| formula | space group | theory | volume [Å^3/atom] | lab value |
|---|---|---|---|---|
| cubic NiO (nickel(II) oxide) | Fm-3m, no. 225 | PBEsol, at 300 K with vibrations, on the crystal relaxed again in that | 8.9 | volume 9.12 Å³/atom (diffraction) |
| BaHo2ZnO5 | Pnma | HSEsol | 13.2 | volume 13.87 Å³/atom (diffraction) |